Simulation summary

Compound & Symmetry & System & observed & Theory & Result \\
\hline
Mn$_4$O$_3$S$_3$ & R32 & biaxially strained by -1.5% in the (0001) plane & - & DFT-PBE & unit-cell parameter a 5.413 angstrom; c 15.30 angstrom; mass per unit volume 4.668 g/cm^3; nearest-neighbor distance averaged over all atoms 2.100 angstrom; shortest center-to-vertex distance in the Mn coordination polyhedron 2.032 angstrom; distance from Mn to its farthest first-shell neighbor 2.222 angstrom \\
Sr3CoTa2O9 & C2 & - & - & PBE+U & unit-cell parameter a 9.901 angstrom; cell parameter along the b axis 5.704 angstrom; c 7.037 angstrom; conventional unit cell angle β 90.00 degrees \\
ScTaSbP & P$\bar{6}$m2 & uniaxially strained by +1.2% along [1$\bar{1}$00] & - & DFT-PBEsol & unit-cell parameter a 3.691 angstrom; c 13.20 angstrom; mass per unit volume 8.142 g/cm^3; nearest-neighbor distance averaged over all atoms 2.595 angstrom; shortest center-to-vertex distance in the Ta coordination polyhedron 2.477 angstrom; distance from Ta to its farthest first-shell neighbor 2.486 angstrom \\
Pt$_2$AgCu$_5$ & Cmmm & biaxially strained by -0.75% in the (010) plane & - & DFT-PBEsol & unit-cell parameter a 7.176 angstrom; cell parameter along the b axis 7.671 angstrom; c 3.760 angstrom; mass per unit volume 13.09 g/cm^3; nearest-neighbor distance averaged over all atoms 2.579 angstrom; shortest center-to-vertex distance in the Ag coordination polyhedron 2.606 angstrom \\
Ru$_2$GeSi & P2$_1$ & at p = 1.5 GPa & - & DFT-PBEsol & unit-cell parameter a 4.745 angstrom; cell parameter along the b axis 4.752 angstrom; c 4.759 angstrom; mass per unit volume 9.376 g/cm^3; nearest-neighbor distance averaged over all atoms 2.409 angstrom; shortest center-to-vertex distance in the Si coordination polyhedron 2.392 angstrom \\
BaHfSi₃O₉ & P6̄c2 & - & a = 6.773, c = 10.005 Å (diffraction) & DFT-r2SCAN & unit-cell parameter a 6.763 angstrom; c 10.01 angstrom; mass per unit volume 4.556 g/cm^3; nearest-neighbor distance averaged over all atoms 1.733 angstrom; shortest center-to-vertex distance in the Ba coordination polyhedron 2.778 angstrom; distance from Ba to its farthest first-shell neighbor 2.778 angstrom \\
Pt$_4$GeSi & C2/m & at p = 6 GPa & - & DFT-PBEsol & unit-cell parameter a 7.187 angstrom; cell parameter along the b axis 3.904 angstrom; c 7.208 angstrom; mass per unit volume 15.79 g/cm^3; nearest-neighbor distance averaged over all atoms 2.437 angstrom; shortest center-to-vertex distance in the Si coordination polyhedron 2.424 angstrom \\
Al$_3$PAs$_2$ & Imm2 & uniaxially strained by +1% along [100] & - & DFT-PBE & unit-cell parameter a 4.041 angstrom; cell parameter along the b axis 11.99 angstrom; c 5.624 angstrom; mass per unit volume 3.189 g/cm^3; nearest-neighbor distance averaged over all atoms 2.423 angstrom; shortest center-to-vertex distance in the As coordination polyhedron 2.478 angstrom \\
wurtzite cadmium(II) telluride & P6$_3$mc & - & a = 4.57, c = 7.47 Å (wurtzite, 298 K), density = 5.9 g/cm³ (wurtzite, 300 K) & DFT-PBE & unit-cell parameter a 4.658 angstrom; c 7.639 angstrom; mass per unit volume 5.552 g/cm^3; nearest-neighbor distance averaged over all atoms 2.855 angstrom \\
In$_2$GaAlO$_6$ & P$\bar{6}$m2 & at p = 3 GPa & - & DFT-PBE & unit-cell parameter a 3.311 angstrom; c 12.05 angstrom; mass per unit volume 6.128 g/cm^3; nearest-neighbor distance averaged over all atoms 1.973 angstrom; shortest center-to-vertex distance in the O coordination polyhedron 1.877 angstrom; distance from O to its farthest first-shell neighbor 2.196 angstrom \\
SiGe & P3m1 & - & - & DFT-PBEsol & unit-cell parameter a 3.920 angstrom; c 12.88 angstrom; mass per unit volume 3.904 g/cm^3; nearest-neighbor distance averaged over all atoms 2.398 angstrom; shortest interatomic distance involving Si 2.383 angstrom \\
CaIrS$_2$O & Cmcm & at p = 2.5 GPa & - & DFT-r2SCAN & unit-cell parameter a 3.589 angstrom; cell parameter along the b axis 11.12 angstrom; c 7.964 angstrom; mass per unit volume 6.529 g/cm^3; nearest-neighbor distance averaged over all atoms 2.257 angstrom; shortest center-to-vertex distance in the Ir coordination polyhedron 2.166 angstrom \\